First-principles data

* TaMo8 (space group I4/mmm): r2SCAN+D3(BJ)-ATM average volume per atom 15.7 A^3/atom
* RbAg3TeSe (space group P3m1): MACE-MPA-0 (machine-learned potential) elastic tensor component C$_{44}$ 7.69 GPa, largest normal-mode wavenumber at the simulation cell's Brillouin-zone center 244.0 cm^-1, Poisson's ratio ν$_H$ in the Hill approximation 0.274, longitudinal sound velocity v$_l$ (polycrystalline) 2.076 km s⁻¹, transverse sound velocity v$_t$ of the polycrystalline aggregate 1.158 km s⁻¹, θ$_D$ from elastic constants 116.9 K
* AlPd$_2$Ga (space group Cmcm), with the lattice vectors of MgPd$_2$Ga: HSE near-Fermi-level density of states (DOS, window half-width ≈ 0.2 eV) 0.264 states/eV per atom
* Na$_2$SnZrSeS$_3$ (space group Pm): SevenNet-l3i5 (machine-learned potential) formation energy -1.13 eV/atom
* W (space group Pm$\bar{3}$n), (001)-plane biaxial strain: +1.5%: PET-OMat-S (machine-learned potential) (remark: without LO-TO splitting) ω$_{max}$(Γ) 231 cm^-1
* Cd$_2$ZnSeTe$_2$ (space group I$\bar{4}$m2), with the lattice vectors of Hg$_2$ZnSeTe$_2$: PET-MAD-S 1.6 (machine-learned potential) lowest Γ-point phonon frequency excluding acoustic modes (imaginary reported as negative) 44.29 cm^-1
* CoAsS (space group Pmn2$_1$): LDA average volume per atom 14.0 A^3/atom; vs lab value: CoAsS (Pca21): volume = 14.51 Å³/atom (diffraction)
* Cu$_3$PO$_4$ (space group P$\bar{4}$3m): PET-OMat-S (machine-learned potential) (remark: without LO-TO splitting) ω$_{max}$(Γ) 914 cm^-1
* MgCd2Zn3Te6 (space group P3m1): rVV10 calculated energy band gap 0.51 eV
* MgHfIrIn (space group F-43m): LDA average volume per atom 16.9 A^3/atom
* GeSiC (space group P3m1), at 12 gigapascals: HSE near-Fermi-level density of states (DOS, window half-width ≈ 0.2 eV) 0.164 states/eV per atom
* Ti$_3$N (space group P6$_3$22): RPA@r2SCAN formation energy -0.97 eV/atom
* B$_3$As$_2$Sb (space group I$\bar{4}$m2): PBEsol on HSE06 bands + spin-orbit coupling in-plane (ab) hole mobility at 300 K 4504 cm2/V·s, hole mobility parallel to c at T = 300 K 4981 cm2/V·s, mean μ$_p$ within the strained plane at T = 300 K 4504 cm2/V·s, component of the hole mobility tensor normal to the strained plane at 300 K 4981 cm2/V·s
* AsF$_4$ (space group P1), at 4.5 gigapascals: GW (G0W0 from r2SCAN) calculated energy band gap 8.00 eV
* CsRbC$_2$N$_2$ (space group Pmm2): AM05 calculated energy band gap 4.93 eV
* Ge$_3$Sn$_5$ (space group P$\bar{4}$3m): PET-OMAD-S (machine-learned potential) average volume per atom 30.0 A^3/atom
* Mg2RuInGa2 (space group C2/m): GGA-PBEsol transverse sound velocity v$_t$ of the polycrystalline aggregate 2.799 km s⁻¹, θ$_D$ from elastic constants 355.4 K
* SrZnAs (space group C2/m): GGA-PBEsol transverse sound velocity v$_t$ of the polycrystalline aggregate 2.219 km s⁻¹, θ$_D$ from elastic constants 253.5 K
* Cu2TlAlS3Se (space group P1): PET-MAD-S 1.6 (machine-learned potential) (remark: without LO-TO splitting) ω$_{max}$(Γ) 410 cm^-1
* In$_7$NP$_6$ (space group I$\bar{4}$m2): GW (G0W0 from PBEsol) calculated minimum direct band gap 0.614 eV
* Mg$_3$Zn$_3$SSe$_2$Te$_3$ (space group Pm): MACE-MPA-0 (machine-learned potential) Voigt–Reuss–Hill shear modulus 18.46 GPa, Hill-averaged Young's modulus 48.68 GPa, largest normal-mode wavenumber at the simulation cell's Brillouin-zone center 288.0 cm^-1, energy of mixing ΔE$_{mix}$ (reference states: Zn$_6$SSe$_2$Te$_3$ and Mg$_6$SSe$_2$Te$_3$, both in space group Pm) 16.23 meV/atom, Poisson's ratio ν$_H$ in the Hill approximation 0.318, longitudinal sound velocity v$_l$ (polycrystalline) 4.075 km s⁻¹
* Zn3SSeTe (space group Cm), shear strain of +3.38% between the [001] and [010] directions: r2SCANh calculated energy band gap 2.18 eV
* Ti$_3$ReCo$_2$ (space group P4/mmm): OFR2 formation energy -0.44 eV/atom
* B4P2AsSb (space group Amm2), at 2.5 GPa: r²SCAN calculated energy band gap 0.75 eV
* Ba$_2$TeO (space group P4/mmm): TPSS (remark: doubtful: it includes the strain energy of another functional's geometry) energy of mixing ΔE$_{mix}$ (reference states: BaO and BaTe, both in space group Fm$\bar{3}$m) 533.8 meV/atom
* NbSn2 (space group I4/mmm): HSE calculated energy band gap 0.00 eV; vs lab value: NbSn2 (Fddd): band gap = 0 eV (a metal, no gap)
* LaTaNbCu$_2$ (space group I$\bar{4}$m2): GGA-PBEsol formation energy 0.20 eV/atom
* Ba$_4$O$_3$ (space group P$\bar{4}$3m): r²SCAN average volume per atom 31.8 A^3/atom
* AlBN$_2$ (space group Pmn2$_1$), (100)-plane biaxial strain: +3%: HSE calculated minimum direct band gap 6.029 eV
* Ta2VSi2C5 (space group P3m1): PET-MAD-S 1.6 (machine-learned potential) elastic tensor component C$_{44}$ 79.42 GPa, Poisson's ratio ν$_H$ in the Hill approximation 0.289, longitudinal sound velocity v$_l$ (polycrystalline) 7.002 km s⁻¹, transverse sound velocity v$_t$ of the polycrystalline aggregate 3.811 km s⁻¹, θ$_D$ from elastic constants 552.4 K
* Ti$_4$VIr$_3$ (space group I4/mmm): HSE near-Fermi-level density of states (DOS, window half-width ≈ 0.2 eV) 0.194 states/eV per atom
* Hg$_5$Zn$_2$Te$_7$ (space group I$\bar{4}$m2): GGA-PBEsol average volume per atom 32.5 A^3/atom